Calculated properties

optB86b-vdW run on tetragonal RbPb₂Br₅ (I4/mcm, tetragonal) finished: calculated band gap = 2.94 eV; vs observed: optical gap 3.42 eV (polarized optical absorption edge)
rev-vdW-DF2 run on Nd3Ni13B2 (P6/mmm) finished: volume = 13.1 Å3/atom; vs observed: volume 13.14 Å³/atom (diffraction)
LDA run on CaC2-type GdC₂ finished: length of lattice vector a = 3.632 angstrom, lattice constant c = 6.169 angstrom; vs observed: a = 3.718, c = 6.275 Å (diffraction)
vdW-DF3-opt2 run on rhombohedral S (R-3) finished: calculated band gap = 1.75 eV; vs observed: S (Fddd): band gap 2.65 eV (298 K)
LDA run on Heusler Pd₂HfAl finished: ΔH_f = -0.84 eV per atom
r²SCAN0 run on spinel CdIn₂O₄, geometry: r2SCAN finished: calculated direct gap E_g^dir = 3.65 eV
r2SCAN run on permingeatite (Cu₃SbSe₄) finished: volume = 22.6 Å3/atom; vs observed: volume 22.59 Å³/atom (diffraction)
PBE+D3 run on tetragonal NdAlGe (I4₁md, tetragonal) finished: length of lattice vector a = 4.214 angstrom, lattice constant c = 14.655 angstrom; vs observed: a = 4.231, c = 14.636 Å (tetragonal LaPtSi type, 173 K, single crystal x-ray diffraction)
G0W0@r²SCAN with spin-orbit coupling run on chalcopyrite AgFeSe₂, geometry: r2SCAN finished: calculated band gap = 1.22 eV; vs observed: band gap 0.23 eV (chalcopyrite)
r²SCAN+D3 run on pyrite CoS₂ finished: length of lattice vector a = 5.494 angstrom; vs observed: a = 5.534 Å (pyrite)
optB88-vdW run on wurtz-stannite Li₂CdGeS₄ finished: ΔH_f = -0.94 eV per atom
G0W0 and the Wannier-Mott model, for the lowest exciton, which may be dark or indirect run on orthorhombic Ba₂YInTe₅ (Cmc2₁, orthorhombic), cell and ions relaxed in r2SCAN+rVV10 (remark: with the binding by the Wannier–Mott model) finished: calculated optical band gap = 1.75 eV; vs observed: band gap 1.36 eV (powder, diffuse reflectance)
rVV10 run on tetragonal Cd₁₂Ge₁₇B₈O₅₈ (P4̄, tetragonal) finished: ΔH_f = -1.79 eV per atom
G0W0@PBE run on monoclinic NaH₃Se₂O₆ (P2₁/c, monoclinic), geometry: r2SCAN finished: calculated direct gap E_g^dir = 7.20 eV; vs observed: optical gap 4.95 eV (α, single crystal, 293 K, optical absorption edge)
vdW-DF-cx run on CdI2-type MgI₂ finished: volume = 34.1 Å3/atom; vs observed: volume 34.18 Å³/atom (150 K, diffraction)
vdW-DF-cx run on columbite-type NiNb₂O₆ (remark: in its own antiferromagnetic order) finished: net spin moment = 0.00 μ_B/atom
evGW0 run on cubic Rb₂SnBr₆, cell and ions relaxed in r2SCAN+rVV10 finished: calculated direct gap E_g^dir = 3.79 eV
r²SCAN0 run on chalcopyrite LiGaTe₂ finished: ΔH_f = -0.83 eV per atom
PBE0 run on chalcopyrite CuAlS₂ finished: calculated band gap = 3.85 eV; vs observed: band gap 3.5 eV (chalcopyrite)
r²SCAN+rVV10, corrected for spin-orbit coupling run on orthorhombic Cs₂Cd₃Te₄ (Ibam, orthorhombic) finished: calculated band gap = 1.95 eV; vs observed: band gap 2.45 eV (single crystal, direct, undoped)
r2SCAN run on chalcopyrite CuGaTe2 (I-42d) finished: volume = 27.5 Å3/atom
BEEF-vdW, with its ensemble's spread run on α-SeO₂ finished: ΔH_f = -0.65 eV per atom; vs observed: formation enthalpy -231 kJ/mol, or -0.799 eV/atom (298 K)
BLYP run on monoclinic Na₂CdSnS₄ (C2, monoclinic) finished: volume = 29.0 Å3/atom
HSEsol run on monoclinic Hg₂SO₄ (P2/c, monoclinic) finished: volume = 16.6 Å3/atom; vs observed: volume 16.59 Å³/atom (295 K, diffraction)
vdW-DF-cx run on monoclinic NaB₃O₅ (P2₁/c, monoclinic) finished: length of lattice vector a = 8.943 angstrom, b = 11.128 angstrom, lattice constant c = 12.158 angstrom, lattice angle β = 89.87 °
SCAN run on Fe2P-type Pd₂Ge finished: ΔH_f = -0.59 eV per atom
r²SCAN+rVV10 run on zinc blende BeS finished: length of lattice vector a = 4.858 angstrom; vs observed: a = 4.86 Å (sphalerite, powder)
revPBE+D3 run on Ba2GaSe4 (P21/c) finished: length of lattice vector a = 13.124 angstrom, b = 6.378 angstrom, lattice constant c = 20.577 angstrom, lattice angle β = 104.90 °; vs observed: a = 13.239, b = 6.431, c = 20.643 Å (single crystal, single-crystal X-ray diffraction, on the paper's own axes)
vdW-DF3-opt2 run on triclinic V₄O₇ (P1̄, triclinic) finished: compressional wave velocity v_p = 8.33 km s⁻¹, transverse elastic wave velocity = 4.32 km s⁻¹, T_D = 666 K; vs observed: Debye temperature 729 K
B3LYP run on γ-CuI (F4̄3m, cubic) finished: B_0 = 31 GPa; vs observed: bulk modulus 36.6 GPa (powder, high-pressure neutron diffraction)
PBE run on baryte (BaSO₄) finished: volume = 15.1 Å3/atom; vs observed: volume 14.45 Å³/atom (diffraction)
B3LYP run on LiNiPO4 (Pnma) finished: m_spin(Ni) = 1.72 μB; vs observed: ordered moment 2.2 μB (for Ni, give or take 0.2, at 5 K, by neutron diffraction, on a single crystal)